DFT (PBEsol) predicts that tetragonal TiGeTe in No. 129 has a lattice constant a of 3.732 Å, a lattice constant c of 8.090 Å, a density of 7.311 g/cm³, a mean distance to the nearest neighbour of 2.738 Å and a mean distance from Ge to its 8 nearest neighbours of 2.689 Å.
hybrid DFT (HSE06) gives rhombohedral ordered Cd0.8Hg0.2S0.2Se0.8 in No. 160 (+1.6% biaxial strain in the (0001) plane) a lattice constant a of 4.382 Å, a lattice constant c of 52.13 Å, a density of 5.737 g/cm³, a mean distance to the nearest neighbour of 2.642 Å, a shortest distance from Cd to its first shell of neighbours of 2.558 Å and a longest distance from Cd to its first shell of neighbours of 2.670 Å.
DFT (r2SCAN) gives ZrPdSn in F-43m a lattice constant a of 6.361 Å, a density of 8.162 g/cm³, a mean distance to the nearest neighbour of 2.755 Å, a shortest distance from Zr to its first shell of neighbours of 2.755 Å and a longest distance from Zr to its first shell of neighbours of 2.755 Å. Experiment gives ZrPdSn (F-43m) a = 6.321 Å (AgAsMg type, powder) and a density of 8.32 g/cm³ (AgAsMg type, powder, X-ray density).
hybrid DFT (HSE06) predicts that tetragonal CdAs2 in No. 98 (-1.5% biaxial strain in the (110) plane) has a lattice constant a of 8.038 Å, a lattice constant c of 4.636 Å, a density of 5.818 g/cm³, a mean distance to the nearest neighbour of 2.519 Å, a shortest distance from As to its first shell of neighbours of 2.426 Å and a longest distance from As to its first shell of neighbours of 2.713 Å. In the lab, unstrained CdAs2 (I4122) shows a = 7.95, c = 4.67 Å (powder, X-ray diffraction). In the lab, unstrained CdAs2 (tetragonal, I4122) shows a density of 5.64 g/cm³.
DFT (r2SCAN) predicts that tetragonal ZnRhHf4 in No. 123 (+2% biaxial strain in the (001) plane) has a lattice constant a of 3.315 Å, a lattice constant c of 10.58 Å, a density of 12.60 g/cm³, a mean distance to the nearest neighbour of 2.871 Å, a shortest distance from Hf to its first shell of neighbours of 2.842 Å and a longest distance from Hf to its first shell of neighbours of 3.582 Å.
DFT (r2SCAN) predicts that orthorhombic GeGa2O4 in No. 40 (-2% biaxial strain in the (010) plane) has a lattice constant a of 8.119 Å, a lattice constant b of 9.945 Å, a lattice constant c of 4.976 Å, a density of 4.564 g/cm³, a mean distance to the nearest neighbour of 1.829 Å and a shortest distance from Ga to its first shell of neighbours of 1.783 Å.
DFT (r2SCAN) gives cubic BaTe in No. 221 (at 1.5 GPa) a lattice constant a of 4.185 Å, a density of 6.000 g/cm³, a mean distance to the nearest neighbour of 3.625 Å, a shortest distance from Te to its first shell of neighbours of 3.625 Å, a longest distance from Te to its first shell of neighbours of 3.625 Å and a change in volume of -3.925 %. Measurements on BaTe (phase not stated) at ambient pressure find a density of 5.13 g/cm³ (cubic).
DFT (r2SCAN) gives tetragonal Rh3Ir5 in No. 123 a lattice constant a of 2.704 Å, a lattice constant c of 15.34 Å, a density of 18.80 g/cm³ and a mean distance to the nearest neighbour of 2.693 Å.
DFT (r2SCAN) predicts that Cs2TeCl4I2 in I4/mmm (at 1.5 GPa) has a lattice constant a of 7.825 Å, a lattice constant c of 10.10 Å, a density of 4.238 g/cm³, a mean distance to the nearest neighbour of 2.898 Å, a shortest distance from I to its first shell of neighbours of 2.916 Å and a longest distance from I to its first shell of neighbours of 2.916 Å.
DFT (r2SCAN) gives SrPtAl2Si in I4mm a lattice constant a of 4.229 Å, a lattice constant c of 10.98 Å, a density of 6.170 g/cm³ and a mean distance to the nearest neighbour of 2.635 Å.
DFT (r2SCAN) gives hexagonal Pt2Te in No. 194 (+4.5% uniaxial strain along [1-100]) a lattice constant a of 4.027 Å, a lattice constant c of 8.702 Å, a density of 14.52 g/cm³, a mean distance to the nearest neighbour of 2.701 Å, a shortest distance from Pt to its first shell of neighbours of 2.701 Å and a longest distance from Pt to its first shell of neighbours of 2.879 Å.
hybrid DFT (HSE06) gives rhombohedral Mg4KSb3 in No. 166 (+2% biaxial strain in the (0001) plane) a lattice constant a of 4.822 Å, a lattice constant c of 37.49 Å, a density of 3.310 g/cm³, a mean distance to the nearest neighbour of 2.916 Å, a shortest distance from Mg to its first shell of neighbours of 2.736 Å and a longest distance from Mg to its first shell of neighbours of 3.013 Å.
DFT (r2SCAN) gives tetragonal ZnAgYLa in No. 99 a lattice constant a of 3.666 Å, a lattice constant c of 7.450 Å, a density of 6.652 g/cm³ and a mean distance to the nearest neighbour of 3.122 Å.
DFT (r2SCAN) predicts that tetragonal InRhHf4 in No. 123 (+2.4% biaxial strain in the (001) plane) has a lattice constant a of 3.330 Å, a lattice constant c of 11.11 Å, a density of 12.56 g/cm³, a mean distance to the nearest neighbour of 2.961 Å, a shortest distance from Hf to its first shell of neighbours of 2.851 Å and a longest distance from Hf to its first shell of neighbours of 3.330 Å.
r²SCAN+D3(BJ) predicts that monoclinic PbCa2Br6 in No. 12 has a lattice constant a of 17.61 Å, a lattice constant b of 4.289 Å, a lattice constant c of 8.039 Å, a density of 4.221 g/cm³, a mean distance to the nearest neighbour of 2.914 Å and a β of the conventional cell of 96.34 °.
DFT (r2SCAN) predicts that TiCuB in Cmcm has a lattice constant a of 3.252 Å, a lattice constant b of 13.24 Å, a lattice constant c of 3.007 Å, a density of 6.270 g/cm³, a mean distance to the nearest neighbour of 2.116 Å and a shortest distance from B to its first shell of neighbours of 1.752 Å.
DFT (r2SCAN) predicts that Au2Ge2BiSb in Pm (+0.5% uniaxial strain along [001]) has a lattice constant a of 5.007 Å, a density of 10.58 g/cm³, a mean distance to the nearest neighbour of 2.696 Å, a shortest distance from Ge to its first shell of neighbours of 2.604 Å and a longest distance from Ge to its first shell of neighbours of 2.658 Å.
DFT (r2SCAN) predicts that Ruddlesden–Popper Sr3Ti2O7 in I4/mmm (+1.6% biaxial strain in the (001) plane) has a lattice constant a of 3.965 Å, a lattice constant c of 20.13 Å, a density of 4.939 g/cm³, a mean distance to the nearest neighbour of 2.112 Å, a shortest distance from Ti to its first shell of neighbours of 1.932 Å and a longest distance from Ti to its first shell of neighbours of 1.983 Å. Experiment gives unstrained Sr3Ti2O7 (I4/mmm) a = 3.899, c = 20.31 Å (X-ray and neutron powder diffraction).
DFT (r2SCAN) gives CuPt-type In0.5Al0.5P (at 3 GPa) a lattice constant a of 3.970 Å, a lattice constant c of 19.50 Å, a density of 3.814 g/cm³, a mean distance to the nearest neighbour of 2.383 Å, a shortest distance from Al to its first shell of neighbours of 2.328 Å and a longest distance from Al to its first shell of neighbours of 2.396 Å.
hybrid DFT (HSE06) gives Zn5NiO6 in C2/m a lattice constant a of 5.217 Å, a lattice constant b of 9.033 Å, a lattice constant c of 5.217 Å, a density of 6.902 g/cm³, a mean distance to the nearest neighbour of 2.115 Å and a β of the conventional cell of 109.5 °.
DFT (r2SCAN) predicts that monoclinic MoHgO4 in No. 15 (+2.4% uniaxial strain along [100]) (remark: doubtful: two programs disagree under PBEsol) has a lattice constant a of 11.55 Å. As measured, MoHgO4 (C2/c) has a = 11.282, b = 6.055, c = 5.154 Å (structure determination, on the paper's own axes).
DFT (r2SCAN) predicts that monoclinic Y2Se3 in No. 12 has a lattice constant a of 7.103 Å, a lattice constant b of 12.29 Å, a lattice constant c of 7.036 Å, a density of 4.759 g/cm³, a mean distance to the nearest neighbour of 2.845 Å and a β of the conventional cell of 109.5 °. Measurements on Y2Se3 (Fddd) find a density of 5.13 g/cm³.
r²SCAN+D3(BJ) gives hexagonal TiSe2 in No. 186 (+1.6% biaxial strain in the (0001) plane) a lattice constant a of 3.589 Å, a lattice constant c of 12.21 Å, a density of 5.020 g/cm³, a mean distance to the nearest neighbour of 2.557 Å, a shortest distance from Se to its first shell of neighbours of 2.556 Å and a longest distance from Se to its first shell of neighbours of 2.561 Å. Experimentally, unstrained TiSe2 (hexagonal, P-3m1) has a density of 5.26 g/cm³.
DFT (r2SCAN) predicts that CsCl-type CsI in No. 221 (at 2 GPa) has a lattice constant a of 4.433 Å, a density of 4.953 g/cm³, a mean distance to the nearest neighbour of 3.839 Å, a shortest distance from Cs to its first shell of neighbours of 3.839 Å, a longest distance from Cs to its first shell of neighbours of 3.839 Å and a change in volume of -11.31 %. Experiment gives CsI (CsCl structure, Pm-3m) at ambient pressure a density of 4.525 g/cm³. Experiment gives CsI (CsCl type, Pm-3m) at ambient pressure a = 4.58 Å (X-ray diffraction).
DFT (r2SCAN) gives CdHg5S2Se4 in P1 a lattice constant a of 7.450 Å, a lattice constant b of 7.454 Å, a lattice constant c of 7.461 Å, a density of 7.335 g/cm³, a mean distance to the nearest neighbour of 2.599 Å and a shortest distance from Se to its first shell of neighbours of 2.663 Å.
DFT (r2SCAN) gives rhombohedral LiNiBa2 in No. 160 a lattice constant a of 4.536 Å, a lattice constant c of 25.15 Å, a density of 3.782 g/cm³ and a mean distance to the nearest neighbour of 2.989 Å.
DFT (r2SCAN) predicts that tetragonal AlNi2AgO4 in No. 121 (-1.2% biaxial strain in the (110) plane) has a lattice constant a of 4.962 Å, a lattice constant c of 7.704 Å, a density of 5.546 g/cm³, a mean distance to the nearest neighbour of 1.888 Å, a shortest distance from Ag to its first shell of neighbours of 2.334 Å and a longest distance from Ag to its first shell of neighbours of 2.380 Å.
DFT (r2SCAN) gives hexagonal LuNaO2 in No. 194 (-1% uniaxial strain along [1-100]) a lattice constant a of 3.284 Å, a lattice constant c of 11.19 Å, a density of 7.261 g/cm³, a mean distance to the nearest neighbour of 2.291 Å, a shortest distance from O to its first shell of neighbours of 2.225 Å and a longest distance from O to its first shell of neighbours of 2.514 Å.
DFT (r2SCAN) gives trigonal ZrSc2Ba3O9 in No. 164 (+4.5% biaxial strain in the (11-20) plane) a lattice constant a of 6.073 Å, a lattice constant c of 7.592 Å, a density of 5.264 g/cm³, a mean distance to the nearest neighbour of 2.268 Å, a shortest distance from Sc to its first shell of neighbours of 2.110 Å and a longest distance from Sc to its first shell of neighbours of 2.231 Å.
DFT (r2SCAN) predicts that orthorhombic Sn3Co6V2Ti in No. 71 (at 16 GPa) has a lattice constant a of 4.130 Å, a lattice constant b of 5.893 Å, a lattice constant c of 12.40 Å, a density of 9.459 g/cm³, a mean distance to the nearest neighbour of 2.528 Å and a shortest distance from Sn to its first shell of neighbours of 2.525 Å.
rVV10 gives triclinic LiS8 in No. 2 (at 4.5 GPa) a lattice constant a of 4.989 Å, a lattice constant b of 6.237 Å, a lattice constant c of 6.093 Å, a density of 2.563 g/cm³, a mean distance to the nearest neighbour of 1.973 Å and a shortest distance from S to its first shell of neighbours of 1.911 Å.
hybrid DFT (HSE06) gives monoclinic In2Ba3As3P in No. 5 a lattice constant a of 14.33 Å, a lattice constant b of 11.10 Å, a lattice constant c of 7.221 Å, a density of 5.188 g/cm³, a mean distance to the nearest neighbour of 2.826 Å and a β of the conventional cell of 90.16 °.